Simulation summary

CoGeU in P6_3/mmc, hexagonal was studied in DFT-PBEsol, where its lattice parameter a equals 4.333 Å, its unit-cell edge length c equals 5.795 Å, its crystal density equals 13.03 g/cm³ and its mean nearest-neighbor separation equals 2.632 Å.

Within r²SCAN+rVV10, BP in P63/mmc (+0.75% biaxial strain in the (0001) plane) is found to have a lattice parameter a of 3.223 Å, a unit-cell edge length c of 7.901 Å, a crystal density of 1.952 g/cm³, a mean nearest-neighbor separation of 1.861 Å, a shortest P–X distance (X in the first shell) of 1.861 Å and a maximum first-shell P–neighbour separation r_max of 1.861 Å. In experiments on unstrained BP (cubic, F-43m), the density is 2.97 g/cm³ (theoretical density).

Eu4OSb2 in I4/mmm, tetragonal was studied in DFT-PBEsol, where its lattice parameter a equals 4.766 Å, its unit-cell edge length c equals 16.49 Å, its crystal density equals 7.692 g/cm³, its mean nearest-neighbor separation equals 2.724 Å, its shortest O–X distance (X in the first shell) equals 2.383 Å and its maximum first-shell O–neighbour separation r_max equals 2.383 Å. In the lab, it shows a = 4.919, c = 17.124 Å.

Within DFT-r2SCAN, CsGeS5Ta in P-1, triclinic (+2.4% biaxial strain parallel to (001)) is found to have a lattice parameter a of 7.257 Å, a b-axis length of 7.651 Å, a unit-cell edge length c of 9.283 Å, a crystal density of 4.009 g/cm³, a mean nearest-neighbor separation of 2.417 Å and a shortest Ta–X distance (X in the first shell) of 2.296 Å. Experimentally, CsGeS5Ta (P-1) has a = 7.012, b = 7.202, c = 9.267 Å (cell quoted from ICSD entry 417875, on the paper's own axes). Experimentally, unstrained CsGeS5Ta (triclinic, P-1) has a density of 4.363 g/cm³ (calculated from X-ray cell).